Computed values

In the lab, C28H12F4N4O2S2 (P-1) shows a = 7.971, b = 11.72, c = 7.066 Å (single crystal, 298 K, single-crystal X-ray diffraction, on the paper's own axes). HSE06+D3 predicts that C28H12F4N4O2S2 (No. 2) (at 1 GPa) has a unit cell dimension a of 6.849 Å, a b of 7.757 Å, a unit-cell edge length c of 11.43 Å, a crystallographic density Dx of 1.739 g cm⁻³, a mean nearest-neighbor separation of 1.235 Å and a minimum distance from F to its nearest neighbors of 1.326 Å.
DFT-LDA predicts that MgYPd (P-62m) (remark: doubtful: it includes the strain energy of another functional's geometry) has an enthalpy of formation of -0.7 eV per atom.
As measured, SiO2 (quartz, P3121) has a refractive index of 1.544 (at 589 nm, birefringent). As measured, SiO2 (α-quartz, P3121) has an exciton binding energy of 0.6 eV (single crystal, approximate, absorption edge minus first exciton peak). HSE06+BSE gives β-cristobalite SiO2 (I-42d) a lowest direct exciton binding energy of 1.506 eV and a n_BSE(589 nm) of 1.524.
mBJ gives CuBSSe (No. 9) a calculated lowest direct bandgap of 1.958 eV.
HSE06 hybrid DFT predicts that manganese titanium vanadium oxide (MnTiVO4) (No. 8) (remark: not the ground state) has a calculated Eg of 0.0 eV.
HSE06 hybrid DFT predicts that Cd2Zn2Se3Te (C2) has an electron band mass of 0.11 m_0.
SOGGA predicts that mercury zinc selenide (Hg3ZnSe4) (No. 38) (+1% biaxial strain in the (100) plane) has a volume per atom of 27 Å³ per atom.
MACE-MPA-0 (machine-learned potential) predicts that Ga3Al5P7As (No. 160) (remark: without LO-TO splitting) has a highest phonon wavenumber at q = 0 (without LO–TO splitting) of 439 cm-1.
r2SCAN meta-GGA gives CoPtPd2Si5 (P3m1) (-1.5% uniaxial strain along [0001]) a DOS within ~0.2 eV of EF of 0.365 states/eV per atom, a strain energy of 1.301 meV atom⁻¹ and an applied uniaxial stress (σ > 0 for tension) of -1.797 GPa.
HISS gives hafnium titanium silicide (HfTiSi) (No. 129) a DOS within ~0.2 eV of EF of 0.577 states/eV per atom.
r2SCAN+rVV10 gives the Cr-Tl compound CrTl (No. 227) an enthalpy of formation of 0.5 eV per atom.
DFT (PBEsol) gives MgZrPdAg (F-43m) a C44 of 46.23 GPa, a Voigt-Reuss-Hill Poisson ratio ν_VRH of 0.368, a speed of sound (longitudinal, polycrystalline) of 4.618 km/s, a shear sound speed (polycrystalline) of 2.111 km/s and a Debye temperature from elastic wave velocities of 271.7 K.
DFT (PBEsol) predicts that Mg3PN3 (No. 194) (on the lattice of Mg3BN3) has a bulk modulus K of 122 GPa.
In experiments on unstrained La2Ni3 (Cmce), the volume is 19.68 Å³/atom (diffraction). DFT-LDA gives La2Ni3 (Cmce) (+2% uniaxial strain along [001]) a volume per atom of 18 Å³ per atom.
HSE06 hybrid DFT predicts that K2AuAgTe2 (C2/m) has a calculated Eg of 1.8 eV.
rVV10 predicts that Ti2Re2S3Te5 (No. 156) (remark: doubtful) has a highest spin magnetic moment among all atomic sites of 0.530 Bohr magnetons.
Measurements on InSb (F-43m) find a volume of 33.85 Å³/atom (diffraction). vdW-DF3-opt2 gives wurtzite InSb (P63mc) a volume per atom of 35 Å³ per atom.
r2SCAN meta-GGA gives manganese silicide (Mn3Si2) (No. 166) (remark: doubtful: it includes the strain energy of another functional's geometry) an enthalpy of formation of -0.1 eV per atom.
DFT (PBEsol) gives FePt3Ni8 (P2/m) (+3% biaxial strain in the (100) plane) a DOS within ~0.4 eV of EF of 1.366 states/eV per atom, a spin polarisation of the electronic states near the Fermi level of -47.50 %, a highest spin magnetic moment among all atomic sites of 2.918 Bohr magnetons, a strain energy of 21.40 meV atom⁻¹ and an average in-plane normal stress (+ tensile, − compressive) of 9.356 GPa.
HSE06 hybrid DFT predicts that MnCr2SiSe6 (No. 146) (-2% biaxial strain in the (0001) plane) has a unit cell dimension a of 6.281 Å, a unit-cell edge length c of 17.59 Å, a crystallographic density Dx of 5.478 g cm⁻³, a mean nearest-neighbor separation of 2.470 Å, a minimum distance from Mn to its nearest neighbors of 2.568 Å and a longest center-to-vertex distance in the Mn coordination polyhedron of 2.716 Å.
SevenNet-l3i5 (machine-learned potential) gives MgSiS3 (No. 15) (remark: without LO-TO splitting) a highest phonon wavenumber at q = 0 (without LO–TO splitting) of 540 cm-1.
In experiments on C14H18Au2Cl4N2 (C2/m), the volume is 11.88 Å³/atom (298 K, diffraction). r2SCAN+D3(BJ) gives C14H18Au2Cl4N2 (No. 12) a volume per atom of 11 Å³ per atom.
TM predicts that HfTaTeSSe2 (No. 12) (+1.6% biaxial strain in the (010) plane) has a DOS within ~0.4 eV of EF of 0.400 states/eV per atom.
rev-vdW-DF2 predicts that Co4STe3 (P4mm) has a volume per atom of 19 Å³ per atom.
MACE-MPA-0 (machine-learned potential) predicts that vanadium gallium sulfide (V2GaS4) (No. 227) (remark: not the ground state) has a bulk modulus K of 82 GPa.
r2SCAN meta-GGA gives Ga4S4SeTe (No. 12) (at 12 GPa) a volume per atom of 17 Å³ per atom.
SevenNet-0 (machine-learned potential) gives In5C3N (No. 186) an enthalpy of formation of 0.7 eV per atom.
HSE12s gives Sb2Ga2SSe5 (P-3m1) (+1% uniaxial strain along [11-20]) a calculated Eg of 0.0 eV.
DFT (PBEsol) predicts that SrCaMgPAs (No. 36) (+3.6% biaxial strain in the (100) plane, other dimensions held) has a harmonic average of the effective mass of holes over crystal directions of 0.422 m_0, a strain energy of 18.97 meV atom⁻¹ and an average in-plane normal stress (+ tensile, − compressive) of 3.182 GPa.
MACE-MPA-0 (machine-learned potential) gives the Pt-Ni-Cu-Al compound PtNi2CuAl4 (No. 99) (remark: without LO-TO splitting) a highest phonon wavenumber at q = 0 (without LO–TO splitting) of 338 cm-1.
rev-vdW-DF2 gives gold copper sulfide (AuCu2S2) (No. 139) an enthalpy of formation of -0.1 eV per atom.
v2-sregTM predicts that V6PtAl (Pm-3) has a DOS within ~0.2 eV of EF of 1.271 states/eV per atom.